{"compound": "mercury zinc gallium phosphide (HgZnGaP2)", "space_group": "P2/m", "system": "cell parameters taken from HgZnGaAs2", "method": "GGA-PBEsol", "computed band gap Eg [eV]": 0.00}
{"compound": "HfSiO4", "space_group": "P-3m1", "method": "TPSS", "hole effective mass (harmonic mean over directions) [m0]": 1.368}
{"compound": "GeTiO4", "space_group": "P-6m2", "method": "GGA-PBE", "formation enthalpy [eV per atom]": -2.26}
{"compound": "ordered LaScSn0.5Si0.5", "space_group": "I4mm", "system": "under biaxial strain of +1% in the (001) plane", "method": "MACE-MPA-0 (machine-learned potential)", "atomic volume [Å3/atom]": 27.6}
{"compound": "potassium rubidium copper oxide (KRbCu2O3)", "space_group": "R-3m", "system": "at 3 GPa", "method": "PET-OMat-S (machine-learned potential)", "atomic volume [Å3/atom]": 21.0}
{"compound": "cobalt platinum nickel silicide (CoPt3Ni4Si8)", "space_group": "Cm", "method": "r²SCAN+rVV10", "computed band gap Eg [eV]": 0.00}
{"compound": "sodium manganese vanadium oxide (Na2MnV3O8)", "space_group": "R3", "method": "GGA-PBE", "remark": "not the ground state", "atomic volume [Å3/atom]": 11.5}
{"compound": "spinel CoFe2O4", "method": "r²SCAN", "crystallographic density Dx [g/cc]": 5.308, "average nearest-neighbor distance [Å]": 1.957, "unit-cell edge length a [Å]": 8.374, "avg. NN distance at the Fe site (6 neighbors) [Å]": 2.030, "observed": "density 5.29 g/cm³ (spinel, X-ray density), a = 8.38 Å"}
{"compound": "Bi3SbSe6", "system": "2D form", "method": "PBE0@PBE", "E_vac − E_CBM [eV]": 4.54}
{"compound": "Fe-Ir-Ni compound Fe2IrNi", "space_group": "P4/mmm", "method": "PET-OMat-S (machine-learned potential)", "formation enthalpy [eV per atom]": 0.03}
{"compound": "Ta-W compound TaW7", "space_group": "P2/m", "system": "-1.5% strain applied along the [001] axis", "method": "GGA-PBEsol", "atomic volume [Å3/atom]": 15.8}
{"compound": "tin titanium molybdenum telluride (SnTiMoTe6)", "space_group": "Cm", "system": "under biaxial strain of +1% in the (001) plane", "method": "rev-vdW-DF2", "atomic volume [Å3/atom]": 27.9}
{"compound": "GaB5P3As3", "space_group": "P3m1", "system": "+1.5% strain applied along the [0001] axis", "method": "GGA-PBEsol", "unit-cell edge length a [Å]": 3.338, "c-axis length [Å]": 17.25, "crystallographic density Dx [g/cc]": 4.403, "average nearest-neighbor distance [Å]": 2.047, "smallest first-neighbour distance of gallium [Å]": 2.319, "largest Ga–ligand distance in the first coordination shell [Å]": 2.444}
{"compound": "ordered Ge0.5Si0.5O2", "space_group": "Pmn2_1", "system": "under +3% shear between [001] and [100]", "method": "GGA-PBEsol", "average nearest-neighbor distance [Å]": 1.803, "smallest first-neighbour distance of silicon [Å]": 1.775, "largest Si–ligand distance in the first coordination shell [Å]": 1.833}
{"compound": "akimotoite (MgSiO3)", "space_group": "R-3", "system": "under biaxial strain of +1.5% in the (0001) plane", "method": "MACE-MPA-0 (machine-learned potential)", "atomic volume [Å3/atom]": 9.3, "observed": "unstrained MgSiO3 (R-3): volume 8.75 Å³/atom (diffraction)"}
{"compound": "FeSi-type RuSi", "space_group": "P2_13", "system": "under biaxial strain of +1.2% in the (001) plane", "method": "GGA-PBEsol", "atomic volume [Å3/atom]": 13.1}
{"compound": "vanadium tantalum oxide (VTaO4)", "space_group": "P-4m2", "method": "r²SCAN", "maximum local spin moment [Bohr magnetons]": 1.861}
{"compound": "Zn2GaAl3O8", "space_group": "Cm", "method": "GGA-PBEsol", "remark": "doubtful", "hole effective mass (harmonic mean over directions) [m0]": 1.447}
{"compound": "aluminum yttrium oxide (AlYO3)", "space_group": "P3m1", "system": "at 4.5 GPa", "method": "TPSS", "computed band gap Eg [eV]": 3.33}
{"compound": "ordered ZnSn0.5Si0.5O3", "space_group": "R3", "method": "GGA-PBE", "computed band gap Eg [eV]": 2.16}
{"compound": "Mo-Ni compound MoNi", "space_group": "R-3m", "method": "MACE-MPA-0 (machine-learned potential)", "formation enthalpy [eV per atom]": 0.19}
{"compound": "ZrGeSi2O8", "space_group": "C2", "method": "r²SCAN", "remark": "doubtful", "hole effective mass (harmonic mean over directions) [m0]": 3.275}
{"compound": "ordered Ti0.5Hf0.5O2", "space_group": "F-43m", "method": "GGA-PBEsol", "atomic volume [Å3/atom]": 26.9}
{"compound": "Fe2Co3Ni3", "space_group": "P-4m2", "system": "+2.25% biaxial strain in the (001) plane", "method": "r²SCAN", "net magnetization [Bohr magnetons per atom]": 1.61}